Simulation summary

rhombohedral Ac1 Bi1 Cd2 O6 (space group R3) (biaxial ε∥ = -1.2%, (0001) plane) was studied in HSE06 hybrid DFT, where its theoretical bandgap energy equals 2.33 eV.
hexagonal Pb1 Y1 Zn1 (space group P6_3/mmc) (biaxial ε∥ = -1.5%, (11-20) plane) was studied in r2SCAN meta-GGA, where its theoretical bandgap energy equals 0.00 eV.
Within HSE06 hybrid DFT, spinel zinc gallate (ε_[001] = +0.8%, uniaxial) is found to have a theoretical bandgap energy of 4.31 eV.
In experiments on ZnTe (phase not stated) at ambient pressure, the band gap is 2.26 eV (300 K, direct; zincblende and wurtzite not distinguished). Within vdW-DF-C09, hexagonal ZnTe (zinc telluride) (space group P6_3/mmc) (pressurized to 2 GPa) is found to have a theoretical bandgap energy of 0.00 eV.
NaBaZnSb (space group F-43m) was studied in HSE06 hybrid DFT, where its theoretical bandgap energy equals 1.03 eV.
monoclinic Li2 Mn1 Sc1 Se4 (space group P2/m) was studied in r2SCAN meta-GGA, where its theoretical bandgap energy equals 0.00 eV.
rhombohedral Pd4 Pt3 (space group R3) was studied in HSE06 hybrid DFT, where its theoretical bandgap energy equals 0.00 eV.
Within r2SCAN+rVV10, hexagonal Sn1 Te2 Zn1 (space group P6_3mc) is found to have a theoretical bandgap energy of 0.30 eV.
Measurements on PbSnO3 (Fd-3m) at ambient pressure find a band gap of 2.8 eV (powder, UV-vis diffuse reflectance). Within HSE06 hybrid DFT, PbSnO3 (space group C2/m) (at 6 GPa) is found to have a theoretical bandgap energy of 2.84 eV.
tetragonal Co1 Nb1 Se2 (space group P-4m2) was studied in HSE06 hybrid DFT, where its theoretical bandgap energy equals 0.00 eV.
Within DFT-LDA, triclinic C10H16O5 (space group P1) (pressurized to 0.5 GPa) is found to have a theoretical bandgap energy of 5.20 eV.
SnSi3 (space group P-4m2) was studied in HSE06@PBE, where its theoretical bandgap energy equals 0.71 eV.